{"compound": "YAgS2", "space_group": "P-421m", "system": "(001) surface, 4.1 Å film", "method": "HSE06 hybrid DFT", "VBM depth below vacuum [eV]": 6.6}
{"compound": "LaBrI2", "system": "Se incorporated on the Br sublattice in a sheet, sublattice concentration 1/8", "method": "PBEsol+D3(BJ)", "VBM depth below vacuum [eV]": 6.2}
{"compound": "Al3B2P4As", "space_group": "Cm", "system": "(010) surface, 5.3 Å film", "method": "HSE06 hybrid DFT", "VBM depth below vacuum [eV]": 5.7}
{"compound": "AlCd2AgSe4", "space_group": "I-42m, tetragonal", "system": "(1 0 0)-oriented surface, thickness t = 9.0 Å", "method": "HISS", "VBM depth below vacuum [eV]": 6.8}
{"compound": "ZnMgO2", "space_group": "Pmc21, orthorhombic", "system": "(0 1 0)-oriented surface, thickness t = 11.2 Å", "method": "DFT (PBEsol)", "VBM depth below vacuum [eV]": 5.2}
{"compound": "Gd2ZrO5", "space_group": "Cmcm", "system": "(001) surface, 5.4 Å film", "method": "DFT (PBEsol)", "VBM depth below vacuum [eV]": 3.9}
{"compound": "Cu2SiSe3", "space_group": "Cmc21, orthorhombic", "system": "(1 0 0)-oriented surface, thickness t = 17.2 Å", "method": "DFT (PBEsol)", "VBM depth below vacuum [eV]": 4.8}
{"compound": "TiSr2O3F2", "space_group": "P4/nmm, tetragonal", "system": "(1 0 0)-oriented surface, thickness t = 7.5 Å", "method": "BEEF-vdW", "VBM depth below vacuum [eV]": 5.9}
{"compound": "ZrSHBr", "system": "two-dimensional crystal", "method": "optB86b-vdW", "remark": "doubtful", "VBM depth below vacuum [eV]": 6.8}
{"compound": "Al2CuSe3I", "space_group": "Cm, monoclinic", "system": "(0 1 0)-oriented surface, thickness t = 3.9 Å", "method": "r2SCAN+D3(BJ)-ATM", "VBM depth below vacuum [eV]": 5.6}
{"compound": "Zn2TlCsSb2", "space_group": "P-3m1, trigonal", "system": "(11-20)-oriented surface, thickness t = 6.8 Å", "method": "DFT-LDA", "VBM depth below vacuum [eV]": 3.7}
{"compound": "Hf3S2SeTe3", "space_group": "P31m, trigonal", "system": "two-dimensional crystal, 2 layers thick", "method": "r2SCAN+D3(BJ)", "VBM depth below vacuum [eV]": 4.9}
{"compound": "Al2InNP2", "space_group": "Imm2, orthorhombic", "system": "(1 0 0)-oriented surface, thickness t = 7.5 Å", "method": "r2SCAN+D4", "VBM depth below vacuum [eV]": 5.8}
{"compound": "Ni2ZrCaSb2", "space_group": "R3m, rhombohedral", "system": "(11-20)-oriented surface, thickness t = 6.5 Å", "method": "DFT (PBEsol)", "VBM depth below vacuum [eV]": 3.9}
{"compound": "AuLiH2", "space_group": "R-3m, rhombohedral", "system": "(11-20)-oriented surface, thickness t = 7.8 Å", "method": "mTASK", "VBM depth below vacuum [eV]": 4.8}
{"compound": "Ga2PAs", "space_group": "R-3m, rhombohedral", "system": "(11-20)-oriented surface, thickness t = 9.8 Å", "method": "MS-B86bl", "VBM depth below vacuum [eV]": 4.9}
{"compound": "NaAlF4", "space_group": "Cmcm", "system": "(110) surface, 7.1 Å film", "method": "vdW-DF2", "VBM depth below vacuum [eV]": 8.7}
{"compound": "In8TeS2Se5", "space_group": "Pm", "system": "sheet, 2 layers", "method": "BEEF-vdW", "remark": "doubtful", "VBM depth below vacuum [eV]": 5.8}
{"compound": "Bi2MgF12", "space_group": "P-1, triclinic", "system": "two-dimensional crystal, 1 ML", "method": "rVV10", "VBM depth below vacuum [eV]": 10.6}
{"compound": "Cd5STe4", "space_group": "R3m, rhombohedral", "system": "(11-20)-oriented surface, thickness t = 6.8 Å", "method": "DFT-LDA", "VBM depth below vacuum [eV]": 5.5}
{"compound": "alpha-PbO2-type SnO2", "system": "(1 1 0)-oriented surface, thickness t = 3.7 Å", "method": "r2SCAN meta-GGA", "VBM depth below vacuum [eV]": 8.0, "measured": "SnO2 (rutile, P42/mnm): ionisation energy = 8.5 eV"}
{"compound": "In2Cs2As2S", "system": "slab model of the (110) surface, ≈12-Å-thick layer with the outermost Cs substituted by Tl, indices in the ordered crystal's lattice basis", "method": "SCAN+rVV10", "VBM depth below vacuum [eV]": 5.0}
{"compound": "AgF2", "space_group": "I4/mcm, tetragonal", "system": "(1 0 0)-oriented surface, thickness t = 8.3 Å", "method": "DFT (PBEsol)", "VBM depth below vacuum [eV]": 7.4}
{"compound": "PbO2", "space_group": "Pnma, orthorhombic", "system": "(1 0 0)-oriented surface, thickness t = 8.1 Å", "method": "HSE06 hybrid DFT", "remark": "doubtful: this k-mesh is coarse for a metal", "VBM depth below vacuum [eV]": 7.8}